Computed values

r2SCAN+U ΔSCF, scaled to measurement run on La2LuMgSi2O9F (P1) finished: energy of Ce³⁺'s lowest 4f-5d absorption = 3.53 eV, energy of Ce³⁺'s 5d-4f emission = 3.30 eV
r2SCAN+U ΔSCF, scaled to measurement run on Gd2 O7 Si2 (P2₁/c) finished: energy of Ce³⁺'s lowest 4f-5d absorption = 3.46 eV, energy of Ce³⁺'s 5d-4f emission = 3.01 eV
r2SCAN+U ΔSCF, scaled to measurement run on B2 O6 Sr3 (R3̄c) finished: energy of Ce³⁺'s lowest 4f-5d absorption = 3.43 eV, energy of Ce³⁺'s 5d-4f emission = 3.07 eV
r2SCAN+U ΔSCF, scaled to measurement run on Ba2Ca3Si2N6 (P-1), site: Ca3 finished: energy of Ce³⁺'s lowest 4f-5d absorption = 1.65 eV
PBEsol ΔSCF, scaled to measurement run on Ca1 Cs2 F2 H2 (I4/mmm) finished: energy of Ce³⁺'s lowest 4f-5d absorption = 3.31 eV, energy of Ce³⁺'s 5d-4f emission = 3.07 eV
r2SCAN+U ΔSCF, scaled to measurement run on La2 Mg3 O12 Si3 (I4₁/acd) (remark: in a strongly distorted host) finished: energy of Ce³⁺'s lowest 4f-5d absorption = 2.45 eV, energy of Ce³⁺'s 5d-4f emission = 2.09 eV
r2SCAN+U ΔSCF, scaled to measurement run on Gd4Si3O12 (R3) finished: energy of Ce³⁺'s lowest 4f-5d absorption = 3.78 eV, energy of Ce³⁺'s 5d-4f emission = 3.46 eV
r2SCAN+U ΔSCF, scaled to measurement run on Al1 La1 O5 Sr2 (P2₁/c) finished: energy of Ce³⁺'s lowest 4f-5d absorption = 2.95 eV, energy of Ce³⁺'s 5d-4f emission = 2.62 eV